{"formula": "SrCa₂TeO₆", "sg": "R-3", "xc": "QSGW", "theoretical min. direct gap [eV]": 7.539}
{"formula": "Tl2PdCl3Br", "sg": "Amm2", "case": "+1.6% uniaxial strain along [001]", "xc": "DSH+SOC", "theoretical min. direct gap [eV]": 3.854}
{"formula": "MgZnTe₂", "sg": "R3m", "case": "+1.5% biaxial strain in the (0001) plane", "xc": "DD-r2SCANH", "theoretical min. direct gap [eV]": 2.404}
{"formula": "tungsten(VI) oxide", "sg": "P2₁/c", "case": "+1.2% shear strain between [001] and [010]", "measured": "unstrained WO3 (monoclinic, P21/c): band gap 2.8 eV", "xc": "M06-SX", "theoretical min. direct gap [eV]": 3.723}
{"formula": "Ca3NF3", "sg": "P21/m", "xc": "HSE06", "theoretical min. direct gap [eV]": 3.417}
{"formula": "Cs₂Cd₂BrCl₅", "sg": "Cm", "xc": "GW (G0W0@HSE06)", "theoretical min. direct gap [eV]": 5.737}
{"formula": "Sr₂ZnNAs", "sg": "P2₁/m", "xc": "DD-RSH-CAM", "theoretical min. direct gap [eV]": 1.762}
{"formula": "2H-chromium disulfide", "case": "+3.6% shear strain between [11-20] and [0001]", "xc": "TASK", "theoretical min. direct gap [eV]": 1.122}
{"formula": "Rb₂KTlCl₄", "sg": "P2/m", "xc": "HSE06", "theoretical min. direct gap [eV]": 5.119}
{"formula": "BaMgB₂O₅", "sg": "C2", "case": "+0.5% biaxial strain in the (100) plane", "xc": "PBEsol+D3(BJ)", "theoretical min. direct gap [eV]": 4.619}
{"formula": "CdPb₂S₃", "sg": "Immm", "case": "+0.8% biaxial strain in the (001) plane", "xc": "evGW0@r2SCAN", "theoretical min. direct gap [eV]": 1.817}
{"formula": "CuAlTe2", "sg": "I-42d", "case": "+3% biaxial strain in the (100) plane", "measured": "unstrained CuAlTe2 (I-42d): band gap 2.06 eV", "xc": "r2SCAN0", "theoretical min. direct gap [eV]": 2.966, "energy relative to the unstrained structure [meV per atom]": 10.60, "⟨σ_∥⟩ (tension positive) [GPa]": 2.075}
{"formula": "Sc₈Te₇S₅", "sg": "C2", "xc": "HSE06", "theoretical min. direct gap [eV]": 1.011}
{"formula": "strontium pyrovanadate", "sg": "C2/m", "case": "on the lattice of Ba2V2O7", "measured": "unstrained Sr2V2O7 (P-1): band gap 2.97 eV (powder, UV-visible absorption edge)", "xc": "PBEsol0", "theoretical min. direct gap [eV]": 5.699}
{"formula": "Hg₆STe₅", "sg": "C222", "case": "on the lattice of Cd6STe5", "xc": "r2SCANh", "remark": "doubtful: the k-points may have missed a band edge, or a crossing of bands", "theoretical min. direct gap [eV]": 0.165}
{"formula": "Rb₃CuI₂", "sg": "Immm", "case": "on the lattice of Rb3AuI2", "xc": "HLE17", "theoretical min. direct gap [eV]": 2.789}
{"formula": "kesterite Cu2ZnSnSe4", "sg": "I-4", "case": "+4.5% shear strain between [110] and [001]", "measured": "unstrained Cu2ZnSnSe4 (I-4): band gap 1.05 eV (single crystal, electrolyte electroreflectance)", "xc": "HISS", "theoretical min. direct gap [eV]": 1.331, "energy relative to the unstrained structure [meV per atom]": 5.857, "shear stress τ [GPa]": 1.800}
{"formula": "In₄GaAl₃As₈", "sg": "I-4m2", "case": "on the lattice of In4GaAl3Sb8", "xc": "HISS+SOC", "remark": "doubtful: the gap is so narrow that the bands may be crossed or inverted", "theoretical min. direct gap [eV]": 0.119}
{"formula": "Cu₂CdGeS₂Se₂", "sg": "Fmm2", "xc": "optB86b-vdW", "theoretical min. direct gap [eV]": 0.182}
{"formula": "Sn2PbGeSe2Te2", "sg": "Pm", "xc": "HSE06", "theoretical min. direct gap [eV]": 0.719}
{"formula": "MgAl2O4 spinel", "sg": "Fd-3m", "xc": "HSE06", "theoretical min. direct gap [eV]": 7.192}
{"formula": "Cd₃Zn₃S₅Se", "sg": "P3m1", "xc": "LDA", "theoretical min. direct gap [eV]": 0.917}
{"formula": "MgSbO2F", "sg": "P21/m", "case": "-2% uniaxial strain along [001]", "xc": "r2SCANh", "theoretical min. direct gap [eV]": 4.904}
{"formula": "MgGa₂SiN₄", "sg": "I-42m", "xc": "rMGGAC", "theoretical min. direct gap [eV]": 3.866}